indium monobismuthide (Pmmn) was studied in r2SCAN, where its elastic Debye temperature θ_D equals 139.9 K. In the lab, InBi (P4/nmm) shows a Debye temperature of 120 K (single crystal, calorimetric, adiabatic heat-pulse calorimetry).

Within bond-order (force field), ZnTe (R3m) is found to have a K_0 of 58 GPa. Experiment gives ZnTe (F-43m) a bulk modulus of 51 GPa.

Within HSE06@PBE, Ga₃PAs₂ (Pmm2) (+3% biaxial strain in the (100) plane, other dimensions held) is found to have a computed minimum vertical band gap of 1.081 eV.

KAgGeS₃ (P2₁) was studied in r2SCAN, where its effective mass of electrons equals 0.45 m0.

Within PET-OMat-S+D3(BJ) (machine-learned potential), Cu2ZnGeSe4 (I-4) (-1.5% biaxial strain in the (001) plane) is found to have a strain energy of 2.256 meV/atom and a mean in-plane normal stress in the tension-positive convention of -1.128 GPa.

Within LDA, lanthanum yttriate (Cm) is found to have a computed minimum vertical band gap of 3.586 eV.

InGaNSb (P3m1) (on the lattice of InAlNSb) was studied in PBEsol, where its density of electronic states g(E) within roughly 0.2 eV on either side of the Fermi level equals 0.213 states/eV per atom.

Within PBEsol, Mo₃SiO₄ (Imm2) (on the lattice of Ti3SiO4) is found to have a density of electronic states g(E) within roughly 0.2 eV on either side of the Fermi level of 0.631 states/eV per atom.